Calculated properties

Li₂TaNbO₆ [C2/m, monoclinic] was studied in vdW-DF (remark: doubtful: it includes the strain energy of another functional's geometry), where its enthalpy of formation equals -2.79 eV/atom.
Nb₂InC MAX phase [P6₃/mmc, hexagonal] ((11-20) plane strained biaxially by -0.75%) was studied in CHGNet 0.3.0 (machine-learned potential), where its volume per atom equals 16.2 Å3/atom.
L21 CuRh₂Sn was studied in DFT-PBE, where its average DOS within approximately ±0.2 eV of the Fermi level equals 0.401 states/eV per atom, its mean magnitude of the group velocity on the Fermi surface equals 5.081 10⁵ m/s, its directionally averaged bare plasma frequency equals 4.847 eV and its bulk resistivity × MFP, directional mean equals 13.77 10⁻¹⁶ Ω m².
Within SCAN, CsW2P2 [I4/mmm] (remark: doubtful: it includes the strain energy of another functional's geometry) is found to have an enthalpy of formation of -0.28 eV/atom.
Experiment gives LiNbO3 (R3c) a volume of 10.62 Å³/atom (diffraction). ferroelectric LiNbO₃ [R3c, rhombohedral] was studied in DFT-PBE, where its volume per atom equals 10.9 Å3/atom.
Within DFT-PBE, MgHg₂SeTe₂ [P3m1, trigonal] is found to have a frequency of the lowest Γ-point optical mode (negative values denote imaginary frequencies) of 18.04 cm^-1.
IrNi₅Cu₂Al₈ [Cmmm, orthorhombic] was studied in SCAN (remark: doubtful: it includes the strain energy of another functional's geometry), where its enthalpy of formation equals -0.73 eV/atom.
TiSn₃S₆Se₂ [Cm, monoclinic] ((001) plane strained biaxially by +2.4%) was studied in mBJ, where its theoretical minimum direct energy gap equals 0.860 eV.
In experiments on CaIrSi3 (I4mm), a = 4.196 Å (298 K, powder X-ray diffraction). CaIrSi3 [I4mm] was studied in DFT-PBE, where its ρ equals 5.973 g/cm3, its avg. NN distance r_NN equals 2.521 Å, its a-axis lattice constant equals 4.217 Å, its lattice parameter c equals 9.898 Å and its average distance from the Ca site to its 17 nearest neighbors equals 3.250 Å.
In the lab, ScN (Fm-3m) shows a bulk modulus of 221 GPa (powder, synchrotron XRD in a diamond anvil cell to 53.9 GPa). ScN [F-43m, cubic] (lattice parameters set to InN values) was studied in DFT-PBE, where its K_0 equals 92 GPa.
defect chalcopyrite ZnGa2Se4 [I-4] (+2% biaxial strain in the (001) plane, other dimensions held) was studied in PET-OMat-S (machine-learned potential), where its E_strain equals 4.801 meV per atom and its average in-plane stress (tensile positive) equals 1.463 GPa.
Ba₃Si₄ [P4₂/mnm, tetragonal] ((110) plane strained biaxially by -0.75%) was studied in DFT-PBEsol, where its strain perpendicular to the (110) plane equals 0.643 %.
Within DFT-PBEsol, SnGeSi₆ [R3m, rhombohedral] (external pressure of 2 GPa) is found to have a theoretical bandgap of 0.16 eV.
FeCoB [Ima2, orthorhombic] ((001) plane strained biaxially by +3%) was studied in DFT-PBEsol, where its theoretical bandgap equals 0.00 eV.
Within PET-MAD-S 1.6 (machine-learned potential), SnWO₅ [I4mm, tetragonal] (external pressure of 6 GPa) is found to have a volume per atom of 17.5 Å3/atom.
Within TPSS, double perovskite LiLa₂RuO₆ ((010) plane strained biaxially by -2.25%) is found to have a net spin moment of 0.30 μB/atom.
Within DFT-PBE, CoAg [P6₃/mmc, hexagonal] (without spin polarization) is found to have an E − E(FM start) of 382.3 meV per Co atom.
Within DFT (r2SCAN), Hf₄NbN₅ [I4/mmm, tetragonal] is found to have a ρ of 12.83 g/cm3, an avg. NN distance r_NN of 2.219 Å, an a-axis lattice constant of 3.171 Å, a lattice parameter c of 22.58 Å and an average distance from the Nb site to its 6 nearest neighbors of 2.260 Å.
MoSTe [P63mc] was studied in GW (G0W0@PBE), where its theoretical bandgap equals 0.73 eV.
Within DFT-PBEsol, KTaO3 [Pm-3m] (+2.4% biaxial strain in the (111) plane) is found to have an E_strain of 15.72 meV per atom and an average in-plane stress (tensile positive) of 8.205 GPa.
Within rigid-ion Morse (force field), MgZnO₂ [C2/m, monoclinic] (under uniaxial strain of +2% in the [010] direction) is found to have an E_strain of 2.987 meV per atom and a tension-positive uniaxial stress of 5.083 GPa.
Within rVV10, BAlP₂ [P-4m2, tetragonal] is found to have an elastic constant C33 of 226.2 GPa and an elastic constant C44 of 89.77 GPa.
Within DFT (r2SCAN), ZrPtSi [Pnma, orthorhombic] ([001]–[010] shear strain: +5.4%) is found to have an E_strain of 17.64 meV per atom and a shear stress τ of 6.395 GPa.
ZrSSe [R3m, rhombohedral] was studied in DFT-PBE (remark: doubtful: it includes the strain energy of another functional's geometry), where its enthalpy of formation equals -1.34 eV/atom.